First-principles data

tetragonal rutile tin dioxide, under uniaxial strain of +1.5% in the [100] direction, other dimensions fixed; DFT (r2SCAN); strain-induced change in total energy: 1.846 meV atom⁻¹; σ_uniaxial (tensile > 0): 3.800 GPa
Ge5Si9 (R3m, #160), uniaxial strain ∥ [0001]: -0.75%; DFT (LDA); hole effective mass (harmonic mean over directions): 0.159 m_e; strain-induced change in total energy: 0.613 meV atom⁻¹; σ_uniaxial (tensile > 0): -1.281 GPa
MgMnF4 (Cmmm), +3% uniaxial strain along [010], other dimensions held; hybrid DFT (HSE06); net spin moment: 0.8 μB/atom
Ni2AuPb (Fm-3m, #225); revPBE; electronic density of states near the Fermi level (within about 0.2 eV): 0.776 states/eV per atom; average electron speed at the Fermi level: 4.655 10⁵ m/s
TaW3S4Se4 (P3m1, #156); GFN1-xTB (tight binding); electronic density of states near the Fermi level (within about 0.4 eV): 0.264 states/eV per atom
ZrSnO4 (Cmmm, #65); DFT (r2SCAN); average electron effective mass: 0.40 m_e
ScGe2SbTe5 (P3m1, #156), -1.5% (0001) biaxial strain; HSEsol; calculated Eg^dir: 0.662 eV
Pt2Ru2GeSi3 (Pm, #6); SevenNet-0 (machine-learned potential); arithmetic mean of the Voigt and Reuss shear moduli: 34.53 GPa; Young's modulus (Voigt–Reuss–Hill average): 94.90 GPa
tantalum disulfide (TaS2), ultrathin sheet; DFT (r2SCAN); E_vac − EF: 6.0 eV
Sn2Zn3SeTe4 (Cm); PET-MAD-S 1.6 (machine-learned potential); arithmetic mean of the Voigt and Reuss shear moduli: 10.52 GPa; Young's modulus (Voigt–Reuss–Hill average): 26.31 GPa
ZrTiCu2 (Cm, #8); MACE-MPA-0 (machine-learned potential) (remark: without LO-TO splitting); ω_max(Γ): 228 cm⁻¹
antimony oxysulfide (Sb2OS2), ultrathin sheet, uniaxially strained in-plane by +2.4%, normal to a shortest lattice vector; LAK; E_vac − E_VBM: 5.6 eV
HfZrN (Pm, #6); WC; electronic density of states near the Fermi level (within about 0.4 eV): 0.474 states/eV per atom
Fe3TlTe3 (P6_3/m, #176); CHGNet 0.3.0 (machine-learned potential); V/N: 24 Å³ per atom [experiment: volume = 22.84 Å³/atom (diffraction)]
CuAu-ordered Ga2AsSb (P-4m2), +1% biaxial strain in the (001) plane; DFT-PBEsol; lowest optical phonon frequency at Γ (imaginary shown as negative): 59.36 cm⁻¹
W2MoS6 (P3m1, #156), -1.5% (0001) biaxial strain; GFN1-xTB (tight binding) (remark: doubtful: it relaxed to a cell whose proportions differ from the given one's by over 8%); calculated bandgap: 1.2 eV